Computed values

Ba₂ClP(112̄0) slab in R3̄m, 9.1 Å film by HSE06@PBE -> electron affinity χ 1.57 eV
gallium(II) sulfide in R3m by LDA -> average volume per atom 20.8 A^3/atom; vs expt.: GaS (P63/mmc): volume 21.57 Å³/atom (diffraction)
rhombohedral barium titanate by HSE03 -> calculated E_gap 3.83 eV; vs expt.: BaTiO3 (perovskite, P4mm): band gap 3.22 eV
Co3Ni2Si10 in R-3m, Au substituting for Ni, 25% Au by PBEsol -> mean density of states in a window of roughly ±0.4 eV centred on EF 0.262 states/eV per atom
tantalum carbide(112̄0) slab in P6₃/mmc, 3.7 Å film by PBE -> workfunction 3.83 eV; vs expt.: TaC (Fm-3m): work function 3.8 eV
BiSbSe₂Te in R3m, 2D sheet, 3 layers by PBE+D3(BJ) -> electron affinity χ 4.75 eV
Ge₂N₄Si in Cc, neutral Si antisite on the Ge site (site 2 of 2), 28-atom cell by PBE -> mean radial displacement of the defect's first coordination shell (positive outward) -0.097 Å, displacement d_max of the most displaced host atom 0.104 Å
nickel orthosilicate in Fd3̄m, Sn incorporated on the Si sublattice, 1 in 4 by PBEsol (remark: doubtful) -> substitutional energy 3.84 eV
NiAs-type nickel antimonide(101̄0) slab, 13.7 Å film by PBEsol (remark: doubtful: it includes the strain energy of another functional's geometry) -> specific surface energy 0.98 J/m^2
NbO₄V in I4₁md by PBEsol -> lattice parameter a 6.625 Å, length of lattice vector c 5.891 Å, crystal density 5.339 g/cm3, mean nearest-neighbour distance 1.950 Å, mean nearest-neighbour (NN) distance of niobium for a coordination number of 6 1.997 Å
CoCuFe₂(110) slab in Pmmm, 4.2 Å film by PBEsol -> mean density of states in a window of roughly ±0.2 eV centred on EF 1.155 states/eV per atom, DOS spin polarization near EF -70.12 %, max. atomic spin moment ms 2.788 μ_B
AlGa₄Sb₅ in Imm2 by optB88-vdW -> average volume per atom 30.5 A^3/atom
Al₄As₃B₄Sb₅ in P3m1, Si incorporated on the As sublattice (next to 4 B), 1 in 9 by PBE -> lattice parameter a 3.883 Å, length of lattice vector c 26.55 Å, mean dopant–neighbour distance over the 4 closest atoms 2.204 Å, ΔV_atom/V_atom -0.688 %
Cu₃GaIn₂Se₆ in P4̄m2, neutral In antisite on the Cu site (site 2 of 2), 24-atom cell by PBEsol (remark: doubtful) -> net spin magnetisation per cell 0.152 μ_B, max. atomic spin moment ms 0.036 μ_B
W5Mo2C7 in Cm, neutral C vacancy (site 6 of 7), 42-atom cell, from the pure elements by PBE -> formation enthalpy 2.21 eV
antifluorite magnesium plumbide(110) slab, 19.6 Å film by PBE -> calculated E_gap 0.00 eV
Al₅CuW₂ in Cmmm, Cr incorporated on the W sublattice (next to 12 Al), under +1.6% of biaxial strain in the (110) plane, 12.5% Cr by PBE -> mean density of states in a window of roughly ±0.4 eV centred on EF 0.233 states/eV per atom, DOS spin polarization near EF 13.91 %, net spin magnetisation per cell 0.691 μ_B, max. atomic spin moment ms 0.957 μ_B
Al₂GaN₃ in Cm, Ge incorporated on the Ga sublattice (site 2 of 2), 1 in 6 by LDA (remark: doubtful: it includes the strain energy of another functional's geometry) -> substitutional energy 2.75 eV
K₄NO₁₁Sb₂Ta₂ in Pm, far pair by PET-OMat-S (machine-learned potential) -> energy change ΔE on forming the pair from isolated defects 0.039 eV
InAl2P3 in P3m1, (11-20) surface, 7.9 Å film by PBE+D3 -> electron affinity χ 4.31 eV
orthorhombic zinc monoarsenide(010) slab, 11.0 Å film by MACE-MPA-0 (machine-learned potential) -> specific surface energy 0.50 J/m^2
hexagonal close-packed palladium(101̄0) slab, 14.1 Å film by PET-OMat-S (machine-learned potential) -> specific surface energy 1.28 J/m^2; vs expt.: Pd (fcc, Fm-3m): mean surface energy 2.1 J/m²
C₂Ge₃Si₃Sn₂ in P1, N incorporated on the C sublattice (next to 1 Si), 1 in 6 by r2SCAN -> mean density of states in a window of roughly ±0.4 eV centred on EF 0.122 states/eV per atom
I-copper tungsten sulfide, 2D sheet, 4 layers by HSE03 -> ionisation energy 6.30 eV
alumina, (0001)-oriented film, about 11 Å thick, with Sc for the outermost Al by PBEsol -> electron affinity χ 1.03 eV
N₃NbTi₂(001) slab in I4/mmm, 19.4 Å film by PET-OMat-S (machine-learned potential) -> specific surface energy 1.17 J/m^2
CuIr(112̄0) slab in R3̄m, 8.0 Å film by LDA (VWN) (remark: doubtful: it includes the strain energy of another functional's geometry) -> specific surface energy 2.85 J/m^2
monoclinic InGaO3 in C2/m, (001) surface, 17.7 Å film by r2SCANh -> calculated lowest direct bandgap 1.911 eV; vs expt.: bulk InGaO3 (β-Ga2O3 type, C2/m): band gap 3.3 eV (approximate)
CCrMo₃N₃ in P3m1, O incorporated on the C sublattice, 1 in 4 by r2SCAN -> mean density of states in a window of roughly ±0.4 eV centred on EF 0.461 states/eV per atom
AlN₃Nb₂ in C2/m, O incorporated on the N sublattice (next to 3 Al and 3 Nb), 1 in 18 by MACE-MPA-0 (machine-learned potential) -> substitutional energy -2.09 eV
CoCuRu₂(110) slab in Pmmm, 6.3 Å film by PBEsol (remark: doubtful) -> workfunction 5.11 eV
SSeW, neutral S vacancy defect in a sheet, 36-atom cell, from the pure elements by PBE -> formation enthalpy 3.07 eV